{"compound": "BaGaON", "space_group": "Pbca, orthorhombic", "method": "HSE06 hybrid DFT", "calculated smallest direct gap [eV]": 3.47}
{"compound": "Hf2CO2", "space_group": "P-3m1, trigonal", "method": "r2SCAN meta-GGA", "calculated smallest direct gap [eV]": 2.19}
{"compound": "CuAl2Si2As5", "space_group": "C2, monoclinic", "method": "HSE06 hybrid DFT", "calculated smallest direct gap [eV]": 1.43}
{"compound": "MgGa2SiAs4", "space_group": "I-42m", "method": "HSE06 hybrid DFT", "calculated smallest direct gap [eV]": 1.55}
{"compound": "MgB4", "space_group": "Pnma", "method": "HSE06 hybrid DFT", "calculated smallest direct gap [eV]": 1.08}
{"compound": "Sr5Cu6O14", "space_group": "P-1, triclinic", "method": "r2SCAN+U", "calculated smallest direct gap [eV]": 0.59}
{"compound": "InSbTe", "space_group": "Pnma, orthorhombic", "method": "HSE06 hybrid DFT", "calculated smallest direct gap [eV]": 1.18}
{"compound": "NaIn5Te8", "space_group": "I-4m2, tetragonal", "method": "HSE06 hybrid DFT", "calculated smallest direct gap [eV]": 0.83}
{"compound": "BeP2N4", "space_group": "I-42d, tetragonal", "method": "HSE06 hybrid DFT", "calculated smallest direct gap [eV]": 5.26}
{"compound": "BeHfSiO5", "space_group": "P1, triclinic", "method": "HSE06 hybrid DFT", "calculated smallest direct gap [eV]": 6.53, "calculated E_gap with SO coupling [eV]": 6.39}
{"compound": "BaPbTi2O6", "space_group": "I4mm", "method": "r2SCANh", "calculated smallest direct gap [eV]": 3.40, "calculated E_gap with SO coupling [eV]": 3.08, "volumetric mass density [g cm⁻³]": 6.87, "energy relative to competing phases [meV atom⁻¹]": 5}
{"compound": "CoBO3", "space_group": "R-3c", "method": "HSE06 hybrid DFT", "calculated smallest direct gap [eV]": 3.34}
{"compound": "NaBiTeSe", "space_group": "F-43m, cubic", "method": "HSE06 hybrid DFT", "calculated smallest direct gap [eV]": 2.02}
{"compound": "Li8(NO3)6(O2)", "space_group": "P21/c", "method": "HSE06 hybrid DFT", "calculated smallest direct gap [eV]": 1.55}
{"compound": "Tl2PdAs4Se8", "space_group": "P-1, triclinic", "method": "HSE06 hybrid DFT", "calculated smallest direct gap [eV]": 1.10, "calculated E_gap with SO coupling [eV]": 1.04}
{"compound": "PbSn2S5", "space_group": "Pnma, orthorhombic", "method": "HSE06 hybrid DFT", "calculated smallest direct gap [eV]": 1.45, "calculated E_gap with SO coupling [eV]": 1.11}
{"compound": "Be2GeSiN4", "space_group": "P21, monoclinic", "method": "HSE06 hybrid DFT", "calculated smallest direct gap [eV]": 6.09, "calculated E_gap with SO coupling [eV]": 6.09}
{"compound": "Sb2OSeS", "space_group": "C2/m, monoclinic", "method": "HSE06+D3", "calculated smallest direct gap [eV]": 1.59, "calculated E_gap with SO coupling [eV]": 1.48, "volumetric mass density [g cm⁻³]": 5.73, "energy relative to competing phases [meV atom⁻¹]": 12}
{"compound": "orthorhombic-I HfO2", "space_group": "Pbca, orthorhombic", "experimental value": "HfO2 (monoclinic, P21/c): smallest direct gap = 5.61 eV (powder, 300 K, diffuse reflectance), band gap = 5.31 eV (powder, 300 K, diffuse reflectance)", "method": "HSE06 hybrid DFT", "calculated smallest direct gap [eV]": 6.13, "calculated E_gap with SO coupling [eV]": 5.96}
{"compound": "SrZnI4", "space_group": "Pnma, orthorhombic", "method": "HSE06 hybrid DFT", "calculated smallest direct gap [eV]": 4.01, "calculated E_gap with SO coupling [eV]": 3.74}
{"compound": "Na4AgAlTe4", "space_group": "Pbca", "method": "HSE06 hybrid DFT", "calculated smallest direct gap [eV]": 2.60}
{"compound": "Co2Al4O9", "space_group": "P-3c1, trigonal", "method": "r2SCAN meta-GGA", "calculated smallest direct gap [eV]": 1.96}
{"compound": "KNaGa2Sb8", "space_group": "Pmn21, orthorhombic", "method": "HSE06 hybrid DFT", "calculated smallest direct gap [eV]": 0.73}
{"compound": "BaNiO3", "space_group": "Pn-3, cubic", "method": "HSE06 hybrid DFT", "calculated smallest direct gap [eV]": 1.99, "volumetric mass density [g cm⁻³]": 6.42, "energy relative to competing phases [meV atom⁻¹]": 345}